First-principles data

When cubic Mg-Ir-Al compound MgIr2Al [Fm-3m, cubic] is calculated with DFT (r2SCAN), the phonon-limited resistivity at 300 K along the best direction in r2SCAN is 2.11 μΩ cm, the ratio of the highest to the lowest resistivity by direction in r2SCAN is 1, the phonon-limited resistivity at 77 K by Ziman's formula is 0.33 μΩ cm, the rise of the phonon-limited resistivity with temperature at 300 K in r2SCAN is 0.37 % per K, the Drude lifetime of the electrons at 300 K in r2SCAN is 43.0 fs and the plasma energy in r2SCAN is 7.34 eV.
We ran DFT (r2SCAN) on hexagonal Sc-Be compound ScBe5 [P6/mmm, hexagonal] and found that its phonon-limited resistivity at 300 K along the best direction in r2SCAN is 8.09 μΩ cm.
We ran DFT (r2SCAN) on NiRhBe2 [Fm-3m] and found that its phonon-limited resistivity at 300 K along the best direction in r2SCAN is 3.81 μΩ cm, its ratio of the highest to the lowest resistivity by direction in r2SCAN is 1, its phonon-limited resistivity at 77 K by Ziman's formula in r2SCAN is 0.39 μΩ cm, its rise of the phonon-limited resistivity with temperature at 300 K in r2SCAN is 0.424 % per K, its Drude lifetime of the electrons at 300 K in r2SCAN is 29.0 fs and its plasma energy in r2SCAN is 6.65 eV.
We ran DFT (r2SCAN) on hexagonal Yb-Ga-Al compound YbGaAl [P6_3mc, hexagonal] and found that its phonon-limited resistivity at 300 K along the best direction in r2SCAN is 13.95 μΩ cm, its ratio of the highest to the lowest resistivity by direction in r2SCAN is 2.89, its phonon-limited resistivity at 77 K by Ziman's formula in r2SCAN is 2.66 μΩ cm, its rise of the phonon-limited resistivity with temperature at 300 K in r2SCAN is 0.369 % per K, its Drude lifetime of the electrons at 300 K in r2SCAN is 61.4 fs and its plasma energy in r2SCAN is 2.11 eV.
We ran DFT (r2SCAN) on hexagonal Zr2B2S [P6_3/mmc, hexagonal] and found that its phonon-limited resistivity at 300 K along the best direction in r2SCAN is 8.89 μΩ cm, its ratio of the highest to the lowest resistivity by direction in r2SCAN is 2.53, its phonon-limited resistivity at 77 K by Ziman's formula in r2SCAN is 0.75 μΩ cm, its rise of the phonon-limited resistivity with temperature at 300 K in r2SCAN is 0.46 % per K, its Drude lifetime of the electrons at 300 K in r2SCAN is 40.1 fs and its plasma energy in r2SCAN is 3.31 eV.
We ran DFT (r2SCAN) on hexagonal Cs-Ir-In compound CsIr2In9 [P6/mmm, hexagonal] and found that its phonon-limited resistivity at 300 K along the best direction in r2SCAN is 12.55 μΩ cm, its ratio of the highest to the lowest resistivity by direction in r2SCAN is 3.82, its phonon-limited resistivity at 77 K by Ziman's formula in r2SCAN is 5.20 μΩ cm, its rise of the phonon-limited resistivity with temperature at 300 K in r2SCAN is 0.344 % per K, its Drude lifetime of the electrons at 300 K in r2SCAN is 21.6 fs and its plasma energy in r2SCAN is 3.03 eV.
We ran DFT (r2SCAN) on cubic Ca2RhPdH6 (calcium rhodium palladium hydride) [Fm-3m, cubic] and found that its phonon-limited resistivity at 300 K along the best direction in r2SCAN is 6.30 μΩ cm, its ratio of the highest to the lowest resistivity by direction in r2SCAN is 1, its phonon-limited resistivity at 77 K by Ziman's formula in r2SCAN is 0.59 μΩ cm, its rise of the phonon-limited resistivity with temperature at 300 K is 0.602 % per K, its Drude lifetime of the electrons at 300 K in r2SCAN is 34.4 fs and its plasma energy in r2SCAN is 4.75 eV.
When SrPdSb [P-6m2] is calculated with DFT (r2SCAN), the phonon-limited resistivity at 300 K along the best direction in r2SCAN is 15.40 μΩ cm, the ratio of the highest to the lowest resistivity by direction in r2SCAN is 5.46, the phonon-limited resistivity at 77 K by Ziman's formula in r2SCAN is 4.49 μΩ cm, the rise of the phonon-limited resistivity with temperature at 300 K in r2SCAN is 0.34 % per K, the Drude lifetime of the electrons at 300 K in r2SCAN is 10.5 fs and the plasma energy in r2SCAN is 4.68 eV.
When tetragonal NbSiAs [P4/nmm, tetragonal] is calculated with DFT (r2SCAN), the phonon-limited resistivity at 300 K along the best direction in r2SCAN is 37.26 μΩ cm, the ratio of the highest to the lowest resistivity by direction in r2SCAN is 1.38, the phonon-limited resistivity at 77 K by Ziman's formula is 5.26 μΩ cm, the rise of the phonon-limited resistivity with temperature at 300 K in r2SCAN is 0.381 % per K, the Drude lifetime of the electrons at 300 K in r2SCAN is 26.0 fs and the plasma energy in r2SCAN is 2.14 eV.
We ran DFT (r2SCAN) on hexagonal HoScB4 (holmium scandium boride) [P6/mmm, hexagonal] and found that its phonon-limited resistivity at 300 K along the best direction in r2SCAN is 11.64 μΩ cm, its ratio of the highest to the lowest resistivity by direction in r2SCAN is 1.07, its phonon-limited resistivity at 77 K by Ziman's formula in r2SCAN is 0.83 μΩ cm, its rise of the phonon-limited resistivity with temperature at 300 K is 0.503 % per K, its Drude lifetime of the electrons at 300 K in r2SCAN is 14.2 fs and its plasma energy in r2SCAN is 5.38 eV.
When hexagonal NbAl2B6 (niobium aluminum boride) [P6/mmm, hexagonal] is calculated with DFT (r2SCAN), the phonon-limited resistivity at 300 K along the best direction in r2SCAN is 8.34 μΩ cm, the ratio of the highest to the lowest resistivity by direction in r2SCAN is 1.46, the phonon-limited resistivity at 77 K by Ziman's formula in r2SCAN is 0.50 μΩ cm, the rise of the phonon-limited resistivity with temperature at 300 K in r2SCAN is 0.504 % per K, the Drude lifetime of the electrons at 300 K in r2SCAN is 21.7 fs and the plasma energy in r2SCAN is 4.92 eV.
We ran DFT (r2SCAN) on YbAlSi [Cmcm] and found that its phonon-limited resistivity at 300 K along the best direction in r2SCAN is 16.42 μΩ cm, its ratio of the highest to the lowest resistivity by direction in r2SCAN is 2.58, its phonon-limited resistivity at 77 K by Ziman's formula is 2.90 μΩ cm, its rise of the phonon-limited resistivity with temperature at 300 K in r2SCAN is 0.382 % per K, its Drude lifetime of the electrons at 300 K in r2SCAN is 20.7 fs and its plasma energy in r2SCAN is 3.26 eV.
When tetragonal ThSb2 (thorium antimonide) [I4/mmm, tetragonal] is calculated with DFT (r2SCAN), the phonon-limited resistivity at 300 K along the best direction in r2SCAN is 22.11 μΩ cm, the ratio of the highest to the lowest resistivity by direction in r2SCAN is 1.86, the phonon-limited resistivity at 77 K by Ziman's formula in r2SCAN is 5.36 μΩ cm, the rise of the phonon-limited resistivity with temperature at 300 K in r2SCAN is 0.34 % per K, the Drude lifetime of the electrons at 300 K is 11.2 fs and the plasma energy in r2SCAN is 4.08 eV.
Experimentally, Ca2N (R-3m) has a plasma energy of 2.78 eV (Drude-Lorentz fit to reflectivity). When rhombohedral Ca2N (calcium nitride) [R-3m, rhombohedral] is calculated with DFT (r2SCAN), the phonon-limited resistivity at 300 K along the best direction in r2SCAN is 6.72 μΩ cm, the ratio of the highest to the lowest resistivity by direction in r2SCAN is 21.24, the phonon-limited resistivity at 77 K by Ziman's formula in r2SCAN is 0.89 μΩ cm, the rise of the phonon-limited resistivity with temperature at 300 K in r2SCAN is 0.41 % per K, the Drude lifetime of the electrons at 300 K in r2SCAN is 62.5 fs and the plasma energy in r2SCAN is 2.82 eV.
When tetragonal AgBa2O2I2 [I4/mmm, tetragonal] is calculated with DFT (r2SCAN), the phonon-limited resistivity at 300 K along the best direction in r2SCAN is 85.82 μΩ cm, the ratio of the highest to the lowest resistivity by direction in r2SCAN is 373.83, the phonon-limited resistivity at 77 K by Ziman's formula in r2SCAN is 15.88 μΩ cm, the rise of the phonon-limited resistivity with temperature at 300 K is 0.39 % per K, the Drude lifetime of the electrons at 300 K in r2SCAN is 8.0 fs and the plasma energy in r2SCAN is 2.18 eV.
We ran DFT (r2SCAN) on cubic Ba2RhH6 (barium rhodium hydride) [Fm-3m, cubic] and found that its phonon-limited resistivity at 300 K along the best direction in r2SCAN is 19.57 μΩ cm, its ratio of the highest to the lowest resistivity by direction in r2SCAN is 1, its phonon-limited resistivity at 77 K by Ziman's formula in r2SCAN is 3.46 μΩ cm, its rise of the phonon-limited resistivity with temperature at 300 K in r2SCAN is 0.44 % per K, its Drude lifetime of the electrons at 300 K in r2SCAN is 37.5 fs and its plasma energy in r2SCAN is 2.58 eV.